crystal; space group; system; measured; theory; result
InAl5P6; P3m1; -; -; GFN1-xTB (tight binding); "c44 28.45 GPa; ν_VRH 0.304; Vickers hardness (empirical model) 4.748 GPa; aggregate compressional wave velocity VP 6.431 km s⁻¹; polycrystalline shear wave velocity 3.413 km s⁻¹; Debye temperature ΘD from the average sound velocity 403.3 K"
NbVW2; P2/m; -; -; DFT-PBE; "shortest W–X distance (X in the first shell) 2.700 Å; d_max from W to its first coordination shell 3.219 Å"
ordered Mg2Ge0.5Si0.5O4; P3m1; (0001) biaxial strain, ε = +3%; -; HSE06@PBE; calculated Eg 5.38 eV
NbWSSe3; P3m1; -; -; GFN1-xTB (tight binding); "electronic DOS in a window of about ±0.2 eV centered on the Fermi energy 0.783 states/eV per atom; G_VRH 13.83 GPa; isotropic Young's modulus in the Voigt–Reuss–Hill (VRH) scheme 38.15 GPa; c11 112.8 GPa; c12 40.36 GPa; c13 18.43 GPa"
CoPtNi; Imm2; -0.75% strain applied along the [100] axis; -; DFT-PBEsol; "d_max from Ni to its first coordination shell 2.659 Å; avg. transverse strain εT 0.212 %"
Zr2HfO6; I4/mmm; at p = 1.5 GPa; -; DFT-PBEsol; volume 10.7 Å³ per atom
Fe3Au; Pm-3m; -; -; AM05; "c11 232.0 GPa; c12 162.2 GPa; c44 115.8 GPa; ν_VRH 0.329; aggregate compressional wave velocity VP 4.870 km s⁻¹; polycrystalline shear wave velocity 2.460 km s⁻¹"
As2Se3; C2/m; -; volume = 23.13 Å³/atom (diffraction); SevenNet-l3i5+D3(BJ) (machine-learned potential); volume 23.1 Å³ per atom